First-principles data

Heusler Co2FeGe (Fm-3m) was studied in revTPSS, where its total magnetic moment per atom equals 1.44 μB/atom. As measured, it has a saturation moment per atom of 1.427 μB (polycrystal, 1.8 K, VSM).
GaAlNSb (P2/m) was studied in PET-OMAD-S (machine-learned potential), where its V/N equals 21.0 A^3/atom.
Within PET-OMAD-S (machine-learned potential), Pd5PbSb (P4/mmm) is found to have an arithmetic mean of the Voigt and Reuss shear moduli of 39.80 GPa, an E_VRH of 109.1 GPa, a C11 of 174.3 GPa, a C12 of 117.4 GPa, a C13 of 126.7 GPa and a C33 of 175.3 GPa.
Within HSE, CaMgZn2Se4 (calcium magnesium zinc selenide) (P1) is found to have a crystal density of 3.888 g/cm3, a nearest-neighbor distance averaged over all atoms of 2.514 Å, a lattice parameter a of 7.983 Å, a lattice parameter b of 8.033 Å and a c-axis lattice parameter of 8.684 Å.
Within r²SCAN, Ru3Cu2Co7 intermetallic (P3m1) is found to have a near-Fermi-level density of states (DOS, window half-width ≈ 0.4 eV) of 0.862 states/eV per atom, a spin polarization near EF of -33.36 % and a largest local spin magnetic moment μ_spin of 1.874 μ_B.
W3Nb3Pt2 (Pmm2) was studied in HSE, where its V/N equals 16.3 A^3/atom.
Within vdW-DF-C09, GeF4 (C2/c) is found to have an electron effective mass m* of 0.99 mₑ.
Within HSE06+D3(BJ), SiS2 (P42/nmc) is found to have a calculated band gap Eg of 2.54 eV.
Within r²SCAN, Fe4Pt3Ni2 intermetallic (C2/m) (remark: doubtful: it includes the strain energy of another functional's geometry) is found to have a ΔEf of -0.23 eV atom⁻¹.
UPtGa5 intermetallic (P4/mmm) was studied in GGA-PBEsol (remark: not the ground state; doubtful), where its total magnetic moment per atom equals 0.12 μB/atom.
Within HSE06+D3, POBr3 (Pmn21) (on the lattice of POCl3) is found to have a calculated band gap Eg of 4.64 eV.
Within r²SCAN, FeCo5Cd2 (I4/mmm) is found to have a near-Fermi-level density of states (DOS, window half-width ≈ 0.2 eV) of 0.590 states/eV per atom, a spin polarization near EF of -48.83 % and a largest local spin magnetic moment μ_spin of 2.903 μ_B.